crystal  space group  system  theory  remark  result  observed
Cu10InSn  C2/m  -0.8% biaxial strain in the (010) plane  HSE06  -  DOS within ~0.4 eV of E$_{F}$ 0.215 states/eV per atom; total energy per atom referenced to zero strain 0.773 meV per atom; average in-plane stress (σ$_{xx}$ + σ$_{yy}$)/2 (tensile > 0) -0.977 GPa  -
silver thiophosphate (Ag$_{3}$PS$_{4}$)  Pmn2$_{1}$  under biaxial strain of +1% in the (100) plane  r2SCAN+D4  -  atomic volume 21.2 Å^3/atom  unstrained Ag3PS4 (Pmn21): volume = 21.32 Å³/atom (diffraction)
dizirconium silicide (Zr$_{2}$Si)  I4/mcm  -  PET-OMat-S (machine-learned potential)  -  atomic volume 19.5 Å^3/atom  volume = 19.29 Å³/atom (diffraction)
WPt$_{2}$Cu  P4/mmm  -  r2SCAN+SOC  -  atomic volume 14.4 Å^3/atom  -
Na$_{2}$TlCl$_{3}$  Immm  -  MACE-MPA-0 (machine-learned potential)  -  incompressibility 20 GPa  -
CaMgZn$_{2}$Bi$_{2}$N$_{6}$  P1  -  r2SCAN  -  frequency of the highest optical mode at Γ in the computed cell 640.3 1/cm; mixing enthalpy with respect to P1 CaMg$_{3}$Bi$_{2}$N$_{6}$ and P1 CaZn$_{3}$Bi$_{2}$N$_{6}$ -1.722 meV per atom  -
Rb$_{2}$LaAgI$_{6}$  P$\bar{3}$m1  -  PBEsol  -  m$_{e}$* 0.61 m0  -
ordered Ge$_{0.25}$Si$_{0.75}$  R3m  -  PBEsol  -  atomic volume 20.6 Å^3/atom  -
Cd4Zn2Se2Te3S  P1  -  Stillinger-Weber (force field)  -  polycrystalline shear wave velocity 2.201 km/s; elastic Debye temperature θ$_{D}$ 239.8 K  -
ZnTiGa2  P4/mmm  -  RPA@r2SCAN  -  E$_{form}$ -0.39 eV/atom  -
Co2Si  Fm-3m  +2% biaxial strain in the (001) plane  HSE06  -  magnetic moment per atom 0.43 μB per atom  -
ordered Sn$_{0.125}$Ge$_{0.75}$Si$_{0.125}$  I$\bar{4}$  under biaxial strain of +1% in the (001) plane  r2SCAN  -  total energy per atom referenced to zero strain 1.914 meV per atom; average in-plane stress (σ$_{xx}$ + σ$_{yy}$)/2 (tensile > 0) 1.266 GPa  -
chalcopyrite Ga$_{0.5}$Al$_{0.5}$As  -  -  r2SCAN  -  atomic volume 22.8 Å^3/atom  -
Ni$_{2}$Si$_{3}$  P6$_{3}$/mmc  -  LDA  -  DOS within ~0.2 eV of E$_{F}$ 0.269 states/eV per atom  -
Nb$_{2}$Ta  C2/m  -  PBEsol  doubtful: it relaxed to a cell whose proportions differ from the given one's by over 8%  C$_{13}$ 148.6 GPa; C$_{33}$ 274.2 GPa; C$_{44}$ 35.43 GPa; VRH Poisson's ratio 0.390; polycrystalline P-wave velocity 4.657 km/s; polycrystalline shear wave velocity 1.976 km/s  -
MgSc$_{2}$HfO$_{6}$  R$\bar{3}$  -  PET-OMAD-S+D3(BJ) (machine-learned potential)  -  C$_{44}$ 53.73 GPa; VRH Poisson's ratio 0.244; polycrystalline P-wave velocity 6.472 km/s; polycrystalline shear wave velocity 3.766 km/s; elastic Debye temperature θ$_{D}$ 548.5 K  -
In$_{2}$Ga$_{3}$AlP$_{6}$  P3m1  -  PBEsol  -  polycrystalline shear wave velocity 3.188 km/s; elastic Debye temperature θ$_{D}$ 377.8 K  -
AgAl$_{2}$S$_{3}$I  Cm  -  HSE06  -  lowest zone-centre optic mode frequency (negative when imaginary) 29.78 1/cm  -
Ba3GaO5  I4/mcm  -  WC  -  DOS within ~0.4 eV of E$_{F}$ 1.007 states/eV per atom  -
ordered ZnS$_{0.25}$Se$_{0.75}$  Cm  under biaxial strain of -0.5% in the (001) plane  B1WC  -  calculated VBM–CBM gap 2.38 eV  -
TiMnCoSn  F$\bar{4}$3m  under biaxial strain of +1.5% in the (001) plane  LDA  -  atomic volume 13.3 Å^3/atom  -
CsCl-type ruthenium aluminide  -  under biaxial strain of -1.5% in the (110) plane  HSE06  -  atomic volume 12.9 Å^3/atom  unstrained RuAl (Pm-3m): volume = 13.39 Å³/atom (diffraction)
ScHfZr$_{3}$  Cm  -  r2SCAN  -  atomic volume 23.2 Å^3/atom  -
ZnY$_{2}$ScN  P4/mmm  -  SevenNet-l3i5 (machine-learned potential)  -  frequency of the highest optical mode at Γ in the computed cell 423.7 1/cm  -
Cd$_{4}$Zn$_{3}$S$_{5}$Te$_{2}$  R3m  under biaxial strain of -1% in the (0001) plane  PET-OMat-S+D3(BJ) (machine-learned potential)  -  lowest zone-centre optic mode frequency (negative when imaginary) 14.93 1/cm  -
Sc$_{4}$NS$_{3}$  Cmmm  -  HSE06  -  elastic Debye temperature θ$_{D}$ 616.0 K  -
K$_{6}$Cu$_{2}$IBr$_{3}$  C2  -  PBEsol  -  E$_{form}$ -0.94 eV/atom  -
In$_{2}$GaAlSb$_{4}$  Amm2  -  r2SCAN  -  lowest zone-centre optic mode frequency (negative when imaginary) 35.98 1/cm; directionally averaged lattice thermal conductivity κ$_{L}$ at room temperature 14.81 W/mK; average κ$_{L}$ at room temperature (isotopically pure) 14.94 W/mK  -
Cs2SrHgCl6  Fm-3m  -  TASK  -  hole conductivity effective mass (directional harmonic mean) 1.059 m0  -
magnesium selenide (MgSe)  P4$_{2}$/mnm  -  PBEsol+D4  -  lowest zone-centre optic mode frequency (negative when imaginary) 17.78 1/cm; static refractive index n(0) averaged over directions 2.135; extraordinary minus ordinary refractive index -0.004  MgSe (phase not stated): refractive index = 2.42 (at 589 nm)
HfRh$_{2}$Ga  I4/mmm  -  PBEsol  -  DOS within ~0.4 eV of E$_{F}$ 0.559 states/eV per atom; frequency of the highest optical mode at Γ in the computed cell 207.4 1/cm  -
GaAlB$_{2}$P$_{4}$  Pm  under biaxial strain of -1.6% in the (100) plane  PBE0  -  atomic volume 15.4 Å^3/atom  -